DFT results

Task: estimate the PBE result for skutterudite CoAs3 (Im-3).
Answer: heat of formation -0.30 eV per atom

Task: estimate the rVV10 result for hP12-tungsten diboride (P6$_3$/mmc, hexagonal).
Answer: cell volume per atom 9.3 Å3/atom
Measurements on WB2 (P63/mmc) find a volume of 8.91 Å³/atom (diffraction).

Task: estimate the HSE06+D3 result for rock salt scandium nitride.
Answer: unit-cell parameter a 4.442 Å
In experiments on it, a = 4.44 Å (diffraction).

Task: estimate the PBE+D3 result for chalcanthite (CuSO$_4$·5H$_2$O).
Answer: heat of formation -1.08 eV per atom
When CuSO4·5H2O (P-1) is measured, the formation enthalpy is -2280 kJ/mol for CuSO4(H2O)5, or -1.125 eV/atom (triclinic).